We ran DFT (r2SCAN) on ZrSiS [I4/mmm] and found that its formation energy is -1.26 eV per atom.

When PbSb2Te4 [R-3m] is calculated with derived from perturbation theory for the dielectric response (r²SCAN), the maximum refractive index n over all polarization directions is 5.92 and the average transverse effective charge of lead is 5.74 e.

When LaIrS3 [Cmcm] is calculated with DFT (r2SCAN), the net magnetic moment μ is 0.00 Bohr magnetons per atom.

When SrMg2MoN4 [I-42m] is calculated with DFT (r2SCAN), the volume per atom is 13.8 Å³ per atom.

We ran DFT (r2SCAN) on NaLiB12C2 [Pm] and found that its mass density is 2.47 g cm⁻³, its energy above the lowest-energy combination of other phases is 44 meV/atom and its atomization energy per atom is 5.95 eV per atom.

We ran r²SCAN+rVV10 on ZnBN [R-3m] and found that its volume per atom is 11.8 Å³ per atom.

When RhCuH [P4/mmm] is calculated with DFT (r2SCAN), the volume per atom is 9.4 Å³ per atom.

We ran DFT (PBEsol) on TmHg2Zn [Fm-3m] and found that its mass density is 13.10 g cm⁻³ and its DOS at EF is 0.28 per eV per atom.

We ran DFT (r2SCAN) on SrBON [P21/c] and found that its DOS effective mass of electrons mde is 0.66 m0, its electron effective mass in the lightest direction is 0.49 m0, its electron effective mass in the heaviest direction is 0.97 m0, its vertical energy gap from the conduction band edge to the next band up is 0.73 eV, its hole density-of-states effective mass is 8.96 m0 and its minimum eigenvalue of the hole effective-mass tensor is 3.82 m0.

When Mg2Pd5HgTl2 [R-3m] is calculated with a learned potential, quasi-harmonic to first order, on a structure that the potential relaxed and DFT didn't, the αL (directional avg., 300 K, ML potential) is 16.6 ppm/K, the Grüneisen parameter γ at room temperature (MLIP) is 2.59, the thermal pressure coefficient αK_T at room temperature (MLIP) is 6.18 MPa/K, the axial thermal expansivity along a at room temperature using a machine-learned force field is 15.1 ppm/K, the linear thermal expansion coefficient along the b axis at room temperature from a machine-learned potential is 15.1 ppm/K and the αc (300 K, MLIP) is 19.7 ppm/K.

When ZrGeSb [P4/nmm] is calculated with phonons alone in r²SCAN, at 300 K, the r2SCAN electron mean free path at room temperature is 8.9 nm.

We ran hybrid DFT (HSE06) on Ag2PdO2 [Immm] and found that its volume per atom is 14.0 Å³ per atom. As measured, it has a volume of 13.56 Å³/atom (diffraction).

We ran r²SCAN+D4 on SbOBr [P21/m] and found that its volume per atom is 24.9 Å³ per atom.

We ran DFT (r2SCAN) on YBe3Al [I-4m2] and found that its mass density is 3.29 g cm⁻³, its atomization energy per atom is 4.00 eV per atom and its DOS at EF is 0.358 per eV per atom.

When Na2ZnGeO4 [Pc] is calculated with r²SCAN, for one domain at 0 K, the absolute value of the piezoelectric charge constant d33 along the c axis is 16.9 pC/N.

We ran linear response in PBEsol on Cu3Au-type La3In and found that its total EPC strength is 1.90. Experimentally, it has an electron–phonon coupling constant of 1.13 (single crystal, by McMillan's formula, McMillan equation).